ordered AlSe0.5S0.5, 2D form; DFT (PBE); conduction band minimum below the vacuum level 3.50 eV
InPS4 [I-4], at 3 GPa; DFT (PBE); ΔV/V_0 -11.89 %
2H-niobium diselenide, +1% biaxial strain in the (0001) plane; r²SCAN+D3(BJ); perpendicular strain ε_⊥ along the (0001) normal -0.563 %
ordered PtTe0.5Se1.5 [P2/m, no. 10], -1% biaxial strain in the (001) plane; r²SCAN+D3(BJ); E(ε) − E(0) 2.001 meV atom⁻¹; average in-plane normal stress (+ tensile, − compressive) -1.513 GPa
HfZrN [Cmmm, no. 65], -2.4% biaxial strain in the (100) plane; DFT (PBEsol); calculated bandgap 0.00 eV
ordered SrHf0.5Ti0.5O3 [I4/m, no. 87]; DFT (PBEsol) (remark: doubtful); effective mass of electrons 0.77 m_0
TiZrCN [P4/mmm, no. 123]; SevenNet-0 (machine-learned potential); lowest zone-center optical phonon frequency (negative if imaginary) 165.2 cm^-1
Ba3Al2Si2 [Immm, no. 71], +1% biaxial strain in the (001) plane; PET-OMAD-S (machine-learned potential); E(ε) − E(0) 1.381 meV atom⁻¹; average in-plane normal stress (+ tensile, − compressive) 0.691 GPa
InAl2P3 [P3m1, no. 156], +1% uniaxial strain along [1-100]; AM05; E(ε) − E(0) 0.756 meV atom⁻¹; uniaxial stress (+ tensile, − compressive) 1.090 GPa
HfMoP2 [Imm2, no. 44], -2.4% uniaxial strain along [001]; SCAN (remark: doubtful); density of states within about 0.2 eV of the Fermi energy 0.151 states/eV per atom
Cs2YAgF6 [Fm-3m, no. 225], +4.5% biaxial strain in the (110) plane, other dimensions held; HSE06@PBE; calculated bandgap 5.37 eV
α-Ti [P63/mmc], +1.6% biaxial strain in the (0001) plane; MEAM (force field); volume per atom 17.9 Å³ per atom [experiment: unstrained Ti (P63/mmc): volume 17.66 Å³/atom (diffraction)]
BaAl2ZrO6 [Imm2, no. 44]; DFT (PBE); volume per atom 11.3 Å³ per atom
KAg2PS4 [I-42m], at 2 GPa; DFT (PBEsol); lattice parameter a 6.497 angstrom; lattice constant c 7.915 angstrom; D_calc 4.115 g/cm^3; mean nearest-neighbour (NN) spacing 2.298 angstrom; distance from silver to the closest atom in its first coordination shell 2.518 angstrom; largest Ag–ligand distance in the first coordination shell 2.518 angstrom [experiment: KAg2PS4 (I-42m) at ambient pressure: a = 6.647, c = 8.169 Å (diffraction)]
LiFeS2 [P-3m1], +1.8% shear strain between [0001] and [1-100]; DFT-LDA; mean nearest-neighbour (NN) spacing 2.306 angstrom; distance from iron to the closest atom in its first coordination shell 2.244 angstrom; largest Fe–ligand distance in the first coordination shell 2.253 angstrom
ordered Ta0.125Nb0.875C [P2/m, no. 10]; MACE-MPA-0 (machine-learned potential); lowest zone-center optical phonon frequency (negative if imaginary) 95.79 cm^-1